Computed values

At the MACE-MPA-0 (machine-learned potential) level, hexagonal LiAg2 [P-62m] (-3.6% [1-100] uniaxial strain, lateral dimensions fixed) shows an E_strain of 5.499 meV per atom and a uniaxial stress (+ tensile, − compressive) of -2.986 GPa.
According to PBEsol, IrNi3SiGe3 [Pm] has a mean atomic volume of 13.4 Å³/atom.
According to HSE06, cubic BaCaHfTiO6 [F-43m] (lattice fixed to that of BaSrHfTiO6) has a calculated bandgap energy of 3.94 eV.
According to PBE+U, hexagonal MnP2O7 [P6_3/m] (AFM stacking of FM (0001) layers) has a net magnetization of 0.00 μ_B/atom.
At the PBE level, cubic ordered Hf0.75Ti0.25N [Pm-3m] shows a bulk modulus of 268 GPa.
According to PET-MAD-S 1.6+D3(BJ) (machine-learned potential), trigonal sulfur [P3_221] has a lowest q = 0 optical phonon frequency ν_opt (minus sign if imaginary) of 118.4 cm-1.
At the PBE level, orthorhombic HfZr2O6 [Immm] (7.5 GPa) shows a calculated lowest direct band-gap energy E_dir of 3.843 eV.
According to PBE, orthorhombic YScAl2N4 [Cmmm] has a mean atomic volume of 11.2 Å³/atom.
At the PET-MAD-S 1.6+D3(BJ) (machine-learned potential) level, hexagonal ordered GaSe0.5S0.5 [P6_3mc] ((0001) in-plane biaxial strain of -0.5%) shows a mean atomic volume of 22.7 Å³/atom.
At the PBE level, SiSn [P-3m1] shows a bulk modulus of 50 GPa.
According to rev-vdW-DF2, PtMoTe4 [P-6m2] has a volumetric mass density of 8.703 g cm⁻³, an average nearest-neighbor distance ⟨dNN⟩ of 2.734 Å, an a of 3.648 Å, a lattice parameter c of 13.27 Å and a mean bond length between the Pt site and its 6 nearest neighbours of 2.714 Å.
At the PBEsol+D3(BJ) level, monoclinic ordered Ge1.5Si1.5N4 [Pm] (+1% [001] uniaxial strain, lateral dimensions fixed) shows a directionally averaged hole effective mass (harmonic mean) of 1.186 m_0.
At the HSE06 level, rock-salt CaS [Fm-3m] (at 6 GPa) shows a calculated bandgap energy of 3.40 eV. Experiment gives CaS (NaCl structure, Fm-3m) at ambient pressure a band gap of 4.43 eV (2 K, indirect, X-Gamma).
At the PBEsol level, monoclinic ordered AlP0.5As0.5 [Cm] (uniaxially strained by +1% along [100]) shows a longest Al bond length in the first coordination shell of 2.464 Å and a mean transverse strain ε_trans of -0.224 %.
At the PET-OMat-S (machine-learned potential) level, D022 tantalum trialuminide [I4/mmm] (uniaxially strained by +1% along [110]) shows a mean atomic volume of 16.1 Å³/atom. Experimentally, unstrained TaAl3 (I4/mmm) has a volume of 15.75 Å³/atom (293 K, diffraction).
According to PBE+D3(BJ), orthorhombic MoReS4 [Pmma] has a longest S bond length in the first coordination shell of 2.440 Å.